Lattice constant a, by material and method

filled skutterudite NaFe4Sb12: calculated: PBEsol 9.074 Å; PBE 9.204 Å; r2SCAN 9.185 Å | measured: 9.176 Å (skutterudite); 9.177 Å (filled skutterudite)
LaV2Al20 (Fd-3m): calculated: PBEsol 14.49 Å; HSE06 14.51 Å; r2SCAN 14.48 Å | measured: 14.623 Å (293 K, diffraction); 14.622 Å (CeCr2Al20-type cubic, powder, 300 K, X-ray diffraction); 14.622 Å (diffraction)
CeRh3B2 (P6/mmm): calculated: PBEsol 5.417 Å | measured: 5.469 Å (diffraction); 5.499 Å (diffraction); 5.47 Å (diffraction)
CsCl-type RhGa: calculated: PBEsol 2.995 Å; LDA 2.97 Å; HSE06 2.999 Å | measured: 3.01 Å (CsCl type); 3.006 Å (B2); 3.003 Å (diffraction)
NdAlGe (I41md): calculated: PBE 4.272 Å; HSE06 4.259 Å; PBEsol 4.211 Å | measured: 4.231 Å (tetragonal LaPtSi type, 173 K, single crystal x-ray diffraction); 4.236 Å (LaPtSi-type tetragonal, 300 K, powder XRD); 4.224 Å (tetragonal LaPtSi type, 4.8 K, single crystal neutron diffraction); 4.226 Å (tetragonal LaPtSi type, 20 K, neutron powder diffraction)
alpha-CsSnI3 (Pm-3m): calculated: PBE 6.304 Å; r2SCAN 6.243 Å | measured: 6.219 Å (α, cubic perovskite, high-temperature phase, stable above 426 K)
EuGa2Al2 (I4/mmm): calculated: PBE 4.287 Å; PBEsol 4.221 Å | measured: 4.33 Å (tetragonal ordered BaAl4-type, Al on 4d and Ga on 4e, 90 K, single crystal X-ray diffraction); 4.334 Å (single crystal, 85 K, synchrotron single-crystal X-ray diffraction); 4.339 Å (single crystal, 298 K, synchrotron single-crystal X-ray diffraction)
BaPb3 (R-3m): calculated: PBEsol 7.245 Å; r2SCAN 7.393 Å; LDA 7.189 Å | measured: 7.291 Å (diffraction); 7.287 Å (hR9); 7.298 Å (hR36)